First-principles data

Na2In2GeS6 (Cc), -0.8% [001] uniaxial strain; DFT (PBEsol); unit-cell parameter a: 12.07 Å; cell parameter along the b axis: 7.925 Å; lattice parameter c: 12.17 Å; density: 3.256 g cm⁻³; mean nearest-neighbour (NN) spacing: 2.404 Å; shortest Ge–neighbor distance in the first coordination shell: 2.214 Å [measured: Na2In2GeS6 (Cc): a = 12.165, b = 7.821, c = 12.236 Å (single crystal, 293 K, single-crystal X-ray diffraction, on the paper's own axes); unstrained Na2In2GeS6 (monoclinic, Cc): density 3.256 g/cm³ (from X-ray cell)]
rock-salt GeSe (Fm-3m), at 1 GPa; DFT (PBEsol); unit-cell parameter a: 5.527 Å; density: 5.965 g cm⁻³; mean nearest-neighbour (NN) spacing: 2.763 Å; shortest Ge–neighbor distance in the first coordination shell: 2.763 Å; maximum first-shell Ge–neighbour separation r_max: 2.763 Å; volume strain εV: -1.425 % [measured: GeSe (high-temperature cubic B1, Fm-3m) at ambient pressure: a = 5.73 Å; GeSe (orthorhombic, Pnma) at ambient pressure: density 5.6 g/cm³ (298 K)]
ordered Zr0.25Ti0.75O2 (C2/m), +1% equibiaxial strain in (001); DFT-LDA; unit-cell parameter a: 9.283 Å; cell parameter along the b axis: 6.072 Å; lattice parameter c: 4.570 Å; density: 4.679 g cm⁻³; mean nearest-neighbour (NN) spacing: 1.953 Å; shortest Zr–neighbor distance in the first coordination shell: 2.060 Å
NbCo2 (Fd-3m); DFT (PBEsol); unit-cell parameter a: 6.636 Å; density: 9.581 g cm⁻³; mean nearest-neighbour (NN) spacing: 2.481 Å; shortest Co–neighbor distance in the first coordination shell: 2.346 Å; maximum first-shell Co–neighbour separation r_max: 2.346 Å [measured: a = 6.777 Å (MgCu2 type)]
ordered Zr0.125Ti0.875N (P2/m); DFT (PBEsol); unit-cell parameter a: 5.210 Å; cell parameter along the b axis: 3.005 Å; lattice parameter c: 9.982 Å; density: 5.807 g cm⁻³; mean nearest-neighbour (NN) spacing: 2.101 Å; β (conventional cell): 99.95 °
ordered RuGe0.5Si0.5 (Fm-3m); DFT (PBE); unit-cell parameter a: 5.977 Å; density: 9.421 g cm⁻³; mean nearest-neighbour (NN) spacing: 2.588 Å
WNi (P4/mmm); DFT (PBEsol); unit-cell parameter a: 2.652 Å; lattice parameter c: 3.688 Å; density: 15.53 g cm⁻³; mean nearest-neighbour (NN) spacing: 2.630 Å; shortest W–neighbor distance in the first coordination shell: 2.630 Å; maximum first-shell W–neighbour separation r_max: 2.652 Å
ordered Cd0.5Zn0.5 (P-6m2); DFT (PBEsol); unit-cell parameter a: 2.858 Å; lattice parameter c: 5.059 Å; density: 8.248 g cm⁻³; mean nearest-neighbour (NN) spacing: 2.858 Å
trigonal tellurium, +0.75% [11-20] uniaxial strain; PBE+D3(BJ); unit-cell parameter a: 4.299 Å; lattice parameter c: 5.945 Å; density: 6.648 g cm⁻³; mean nearest-neighbour (NN) spacing: 2.934 Å; shortest Te–neighbor distance in the first coordination shell: 2.934 Å; maximum first-shell Te–neighbour separation r_max: 2.936 Å [measured: unstrained Te (hexagonal, P3121): a = 4.457, c = 5.927 Å; unstrained Te (hexagonal-rhombohedral, metallic, P3121): density 6.24 g/cm³]
Zr3Fe2SiP2 (Cmcm); DFT (PBE); unit-cell parameter a: 3.785 Å; cell parameter along the b axis: 10.03 Å; lattice parameter c: 12.76 Å
Ga5AlN2P4 (Cm), -3% uniaxial strain along [010]; DFT (PBEsol); unit-cell parameter a: 13.62 Å; cell parameter along the b axis: 3.511 Å; lattice parameter c: 8.626 Å; density: 4.408 g cm⁻³; mean nearest-neighbour (NN) spacing: 2.120 Å; shortest N–neighbor distance in the first coordination shell: 1.972 Å
Sc6Ni16Si7 G-phase; DFT (PBE); unit-cell parameter a: 11.42 Å [measured: a = 11.444 Å (powder X-ray diffraction)]
ZrWTi2C4 (R-3m), +3% equibiaxial strain in (0001); DFT (PBEsol); unit-cell parameter a: 3.203 Å; lattice parameter c: 29.95 Å; density: 7.839 g cm⁻³; mean nearest-neighbour (NN) spacing: 2.218 Å; shortest Ti–neighbor distance in the first coordination shell: 2.208 Å; maximum first-shell Ti–neighbour separation r_max: 2.214 Å
ordered Ba0.5Sr0.5O (R-3m), P2/m atomic arrangement; DFT-LDA; unit-cell parameter a: 3.735 Å; lattice parameter c: 18.27 Å; density: 5.793 g cm⁻³; mean nearest-neighbour (NN) spacing: 2.611 Å
ordered Mg0.25Cd0.25Zn0.5O (Pm), +2.4% [010] uniaxial strain; DFT (PBE); unit-cell parameter a: 5.404 Å; cell parameter along the b axis: 3.441 Å; lattice parameter c: 5.811 Å; density: 5.094 g cm⁻³; mean nearest-neighbour (NN) spacing: 2.023 Å; shortest Mg–neighbor distance in the first coordination shell: 1.967 Å
Co4NiSi10 (Immm), under 8 GPa pressure; r2SCAN meta-GGA; unit-cell parameter a: 3.714 Å; cell parameter along the b axis: 5.250 Å; lattice parameter c: 18.59 Å; density: 5.270 g cm⁻³; mean nearest-neighbour (NN) spacing: 2.262 Å; shortest Si–neighbor distance in the first coordination shell: 2.254 Å